Calculations on ordered MnS0.25Se0.75 (Cm, monoclinic) with hybrid DFT (HSE06) (remark: not the ground state) yield a calculated band gap of 1.66 eV.
Calculations on AgGaSeTe (I2_12_12_1, orthorhombic) with hybrid DFT (HSE06) yield a calculated band gap of 1.28 eV.
With B3LYP, we obtain for MgCd2Zn3Se6 (P3m1) (on the lattice of MgCd2Zn3S6) a calculated band gap of 2.39 eV.
With HISS, we obtain for BaIr2Sb2 (I4/mmm, tetragonal) a calculated band gap of 0.00 eV.
Calculations on CsAlC2O6 (R-3, rhombohedral) with hybrid DFT (HSE06) yield a calculated band gap of 6.49 eV.
Calculations on TaMoC2 (P-6, hexagonal) with DFT (r2SCAN) yield a calculated band gap of 0.00 eV.
Calculations on Sc2AlN3 (I4/mmm) with PBE0 yield a calculated band gap of 2.04 eV.
Calculations on RbZnAs (P4/nmm, tetragonal) with DFT-LDA yield a calculated band gap of 0.00 eV.
Calculations on SrCaAu2Zn (Imm2) (+1% uniaxial strain along [001]) with r2SCAN-L yield a calculated band gap of 0.00 eV.
Calculations on MgZnSi2N4 (I-4, tetragonal) with GW (G0W0@HSE06) yield a calculated band gap of 4.97 eV.
With hybrid DFT (HSE06), we obtain for In2AlGaAs2Sb2 (Pm, monoclinic) (biaxially strained by +3% in the (001) plane, cell otherwise fixed) a calculated band gap of 0.21 eV.
With r2SCAN+D3(BJ)-ATM, we obtain for ordered Hf0.5Zr1.5Cu (P4mm, tetragonal) (with the lattice vectors of HfZr3Au2) a calculated band gap of 0.00 eV.
With CAM-B3LYP, we obtain for CsAgCdO2 (C2/m, monoclinic) a calculated band gap of 5.28 eV.
Calculations on Cs2KAlF6 (Fm-3m, cubic) (with the lattice vectors of Cs2KSbF6) with hybrid DFT (HSE06) yield a calculated band gap of 7.56 eV.
Calculations on rock-salt zirconium(III) nitride (Fm-3m, cubic) (uniaxial strain ε = +3% along [111]) with DFT (PBEsol) yield a calculated band gap of 0.00 eV. In the lab, unstrained ZrN (NaCl type, Fm-3m) shows a band gap of 0 eV (a metal, no gap).
Calculations on TiCoAgCu (P4mm) with DFT (PBEsol) yield a calculated band gap of 0.00 eV.
With DFT (PBEsol), we obtain for AuNiSn4 (P4/mmm, tetragonal) a calculated band gap of 0.00 eV.
Calculations on Sr2CuO2Cl (R-3m, rhombohedral) with r2SCANh yield a calculated band gap of 3.84 eV.
Calculations on tungsten monohydride (P6_3/mmc, hexagonal) (biaxially strained by -4.5% in the (0001) plane, cell otherwise fixed) with hybrid DFT (HSE06) yield a calculated band gap of 0.00 eV.
Calculations on ordered Mg0.5Cd0.5Te (P4/mmm, tetragonal) with hybrid DFT (HSE06) yield a calculated band gap of 0.00 eV.
With HISS+SOC, we obtain for Ba3S2Se (P-3m1) (on the lattice of Pb3S2Se) a calculated band gap of 2.51 eV.
Calculations on Ag2GaBO4 (I-4, tetragonal) with N12-SX yield a calculated band gap of 2.00 eV.
With HISS+SOC, we obtain for Hf3CO2 (Immm, orthorhombic) a calculated band gap of 0.00 eV.
Calculations on Ga5PAs3Sb (R3m, rhombohedral) (+2.25% strain along the [11-20] axis, no transverse cell relaxation) with HISS yield a calculated band gap of 0.75 eV.
With r2SCAN-L, we obtain for Ge4S2Se5Te (P3m1, trigonal) a calculated band gap of 0.00 eV.
With PBEsol+D3, we obtain for MgZnSe2 (R3m) (+3% biaxial strain in the (0001) plane, other dimensions held) a calculated band gap of 1.26 eV.
With hybrid DFT (HSE06), we obtain for Lu4PAsBi2 (P2/m, monoclinic) a calculated band gap of 0.00 eV.
With DFT (PBEsol), we obtain for CaNbO3 (Imma, orthorhombic) a calculated band gap of 0.00 eV.
With B3LYP, we obtain for ordered In0.75Al0.25P (I-42m, tetragonal) (with the lattice vectors of In3AlAs4) a calculated band gap of 1.62 eV. In experiments on In0.75Al0.25P (alloy, P63mc), the band gap is 2.05 eV (nanostructure, 300 K, cathodoluminescence).
With DFT (PBEsol), we obtain for ordered In0.75Ga0.25As (Amm2, orthorhombic) a calculated band gap of 0.00 eV. In the lab, In0.75Ga0.25As (alloy, F-43m) shows a band gap of 0.57 eV (12 K, band-to-band photoluminescence peak).
With DFT (r2SCAN), we obtain for Y2TeH4 (R-3m, rhombohedral) (with the lattice vectors of La2TeH4) a calculated band gap of 1.61 eV.
Calculations on RuGa2 (Fddd, orthorhombic) (biaxial ε_∥ = +1%, (100) plane) with hybrid DFT (HSE06) yield a calculated band gap of 0.47 eV. As measured, unstrained RuGa2 (Fddd) has a band gap of 0.36 eV (polycrystal, 95% dense, Arrhenius fit of resistivity above 500 K).